Simulation summary

Formula & Space group & System & Theory & Remark & Result & experiment \\
\hline
rhombohedral CdCN2 & No. 166 & -0.8% (11-20) biaxial strain & DFT-PBEsol & - & volume 13 Å³/atom & unstrained CdCN2 (R-3m): volume = 13.10 Å³/atom (diffraction) \\
tetragonal Au3CuCl4 & No. 121 & - & DFT-r2SCAN & without LO-TO splitting & top optical phonon 234 cm-1 & - \\
Sb2S3 & P-1 & - & rVV10 & - & volume 29 Å³/atom & Sb2S3 (Pnma): volume = 24.38 Å³/atom (293 K, diffraction) \\
rhombohedral Lu2Se3 & No. 167 & - & DFT-PBEsol & - & volume 26 Å³/atom & - \\
tetragonal TaNbPt4Al6 & No. 139 & - & DFT-PBEsol & - & lowest optical phonon at the zone centre (negative if imaginary) 49.64 cm⁻¹ & - \\
Sn5SSe2Te2 & I4mm & - & rev-vdW-DF2 & - & energy of formation -0.4 eV/atom & - \\
hexagonal Al2Ge & No. 194 & - & DFT-r2SCAN & doubtful: it includes the strain energy of another functional's geometry & energy of formation 0.2 eV/atom & - \\
ScYO3 & P21/m & - & DFT-r2SCAN & - & mean distance from the Sc site to its 7 nearest neighbours 2.308 Å & - \\
orthorhombic La4Te3SeCl4 & No. 42 & - & SevenNet-0+D3(BJ) (machine-learned potential) & - & energy of formation -2.0 eV/atom & - \\
SiGe & Pnnm & - & DFT-r2SCAN & - & density 3.926 g/cm³; mean distance to the nearest neighbour 2.368 Å; lattice constant a 6.455 Å; lattice constant b 6.748 Å; lattice constant c 3.912 Å; mean distance from the Ge site to its first shell of neighbours 2.397 Å & - \\
hexagonal Cd2MnS3 & No. 186 & - & SCAN+rVV10 & not the ground state & mean electron mass 0.15 m_e & - \\
hexagonal Na2AgAuSe2 & No. 187 & - & DFT-PBEsol & - & lowest optical phonon at the zone centre (negative if imaginary) 32.55 cm⁻¹ & - \\